compound  space group  system  functional  remark  result  expt.
Lu₂Zr₂O₇  #12  -  r2SCAN+rVV10  -  formation energy -3.71 eV/atom  -
MnSn7Nb8O28  C2  -  r2SCANh  -  computed band gap with spin-orbit coupling 2.86 eV; density 5.50 g/cm³; energy above competing phases 112 meV/atom  -
Ba₄LaIn₄Bi₅  #104  -  r2SCAN+rVV10  -  mean energy of a set of vacancies 1.53 eV  -
Ca4O(PO4)2  P21  Se on P's site  the study of a defect in HSE06 (with r2SCAN's lattice and size correction)  -  defect's donor level by HSE06, below the conduction-band bottom 3.42 eV; defect's acceptor level by HSE06, above the valence-band top 2.82 eV; defect's deepest level by HSE06, from the nearer band edge 2.82 eV  -
(011)-oriented CaY₂BeO₅ surface  #33  -  r²SCAN  -  surface energy 1.47 J/m2  -
Mo2O3  R-3c  -  r2SCAN+U  -  Debye mean of the sound speeds 3.24 km/s; highest sound speed in any direction 7.36 km/s; lowest sound speed in any direction 2.18 km/s; acoustic impedance of a polycrystal 42.7 MRayl; least lattice thermal conductivity at 300 K by Cahill's model 1.10 W/(m K)  -
Ni₁₃Ga₃Ge₆  #152  -  r²SCAN  -  magnetic moment 0.00 μB/atom  -
(331)-oriented NiGaAl surface  #216  no spin  PBEsol  -  surface energy 1.57 J/m2  -
tetradymite-type Sb₂Te₂Se  #166  -  r2SCAN+D4  -  volume 31.3 Å³/atom  volume = 30.32 Å³/atom (302 K, diffraction)
G-La2Si2O7  P21/c  interstitial N  r²SCAN  with one O atom pushed out of its site  volume that one added N atom takes up 1.0 Å³  -
beta-gallium sesquiselenide  -  Be substitutional on Ga  the study of a defect (r2SCAN, along one configuration coordinate)  -  width of the defect's emission band at half its height, at 300 K 0.30 eV; defect's Huang-Rhys factor 6.4  -
Ag2GeTeS2  Cc  -  HSE06  -  computed band gap 1.42 eV  -